| Compound | Space group | System | Method | Remark | Result | measured |
|---|---|---|---|---|---|---|
| Mn$_{2}$Ca$_{3}$O$_{7}$ | Cmcm, No. 63 | uniaxial strain ε = -3.6% along [001] | GGA-PBE | - | longest distance from Ca to its first shell of neighbours 2.700 Å; mean transverse strain 0.898 % | - |
| MgSiO3 | R3c | +1.2% biaxial strain in the (0001) plane | GGA-PBE | without LO-TO splitting | top optical phonon 791 cm⁻¹ | unstrained MgSiO3 (R-3): highest zone-centre phonon = 802 cm⁻¹ (powder, 293 K, Raman spectroscopy) |
| Ni$_{4}$SiGe$_{3}$ | Pm, No. 6 | - | GGA-PBEsol | - | density of states within about 0.2 eV of the Fermi level 0.293 states/eV per atom | - |
| diindium pentatelluride | I4/m, No. 87 | uniaxial strain ε = +1.5% along [001] | GGA-PBEsol | - | theoretical band gap 0.70 eV | - |